Calculated properties

GFN1-xTB (tight binding) run on Ga2InN3 [R3], +1.6% strain along the [0001] axis, no transverse cell relaxation finished: energy relative to the unstrained cell = 1.972 meV/atom, uniaxial stress, positive in tension = 2.724 GPa
GGA-PBEsol run on O2Sn [C2], under biaxial strain of +1% in the (001) plane finished: volume = 27.2 Å³/atom; vs experiment: unstrained O2Sn (P42/mnm): volume 11.91 Å³/atom (diffraction)
GGA-PBEsol run on PbZrNAs [P3m1] finished: density of states within about 0.2 eV of the Fermi level = 0.406 states/eV per atom, mean Fermi velocity = 7.352 10⁵ m/s
PET-OMat-S (machine-learned potential) run on CoSiTi [P-62m], ε_[1-100] = -1%, uniaxial finished: volume = 12.9 Å³/atom
PET-OMat-S (machine-learned potential) run on CMnY [P4/nmm] (remark: without LO-TO splitting) finished: top optical phonon = 527 cm-1
GGA-PBE run on GeS, free-standing 2D crystal, lattice parameters set to GeSe values finished: calculated smallest direct gap = 1.816 eV
GGA-PBE run on KAgSiF6 [F-43m] (remark: without LO-TO splitting) finished: top optical phonon = 667 cm-1
PET-OMat-S (machine-learned potential) run on BeZn3Hg3S7 [R3m] finished: volume = 22.0 Å³/atom
r²SCAN run on ordered SnS0.5Se0.5 [P4/mmm], lattice parameters set to Cd2SSe values finished: calculated band gap = 0.00 eV
LDA run on CaHgOS [P63mc], (0001) biaxial strain, ε_∥ = +1.6%, ε_⊥ = 0 finished: energy relative to the unstrained cell = 5.023 meV/atom, mean in-plane stress, positive in tension = 2.563 GPa
PET-OMat-S (machine-learned potential) run on Sn2GeSi [P-4m2], -1.5% biaxial strain in the (001) plane finished: energy relative to the unstrained cell = 3.446 meV/atom, mean in-plane stress, positive in tension = -1.294 GPa
PBE+D3(BJ) run on NbSSe [P-3m1] finished: density = 5.665 g/cm³, mean distance to the nearest neighbour = 2.504 Å, lattice constant a = 3.366 Å, lattice constant c = 12.19 Å, mean distance from the Nb site to its 6 nearest neighbours = 2.529 Å
WC run on As2GaIn3P2 [Cm], (010) biaxial strain, ε_∥ = +1.6%, ε_⊥ = 0 finished: energy relative to the unstrained cell = 5.874 meV/atom, mean in-plane stress, positive in tension = 2.218 GPa
r2SCAN+D4 run on Al5As5GaP [Cm] (remark: doubtful) finished: mean electron mass = 0.32 m_e
r²SCAN run on Ni3Sb [Pm-3m] finished: calculated band gap = 0.00 eV
PET-OMat-S (machine-learned potential) run on Cu6GaPb [Pmm2], -3% uniaxial strain along [100] finished: volume = 14.2 Å³/atom